Simulation summary

We ran HSE06+D3 on C12H4F4Cl2Se2 [No. 2] (-1% uniaxial strain along [010]) and found that its calculated band gap is 2.60 eV.
We ran PBEsol on LiYbAu2P2 [No. 164] and found that its calculated band gap is 0.00 eV.
When beta-Cr2N (at 16 GPa) is calculated with r2SCAN, the calculated band gap is 0.00 eV. As measured, Cr2N (P-31m) at ambient pressure has a band gap of 0 eV (metallic, no gap).
When CaSb4 [P21/c] is calculated with HSE03, the calculated band gap is 0.53 eV.
We ran AM05 on In5Ga2PSb6 [R3m] (+1% biaxial strain in the (0001) plane) and found that its calculated band gap is 0.00 eV.
We ran MS-PBEl on PuRu3C [No. 221] and found that its calculated band gap is 0.00 eV.
We ran WC on KIrSe2 [P-3m1] and found that its calculated band gap is 0.89 eV.
When ZrTi3Co2Pb2 [No. 6] is calculated with MS-B86bl, the calculated band gap is 0.00 eV.
When CsAlAsH [P3m1] is calculated with DD-r2SCANH, the calculated band gap is 3.22 eV.
When In3Se3S [No. 166] is calculated with HSE06, the calculated band gap is 0.00 eV.
When Ag4CuAuBi2Te8 [No. 119] (on the lattice of Ag4CuAuV2Te8) is calculated with r2SCAN, the calculated band gap is 0.00 eV.
We ran M08-SO on CdCl2-type CoCl2 [No. 166] and found that its calculated band gap is 7.87 eV. In the lab, it shows an optical gap of 3.35 eV (single crystal, charge-transfer absorption edge).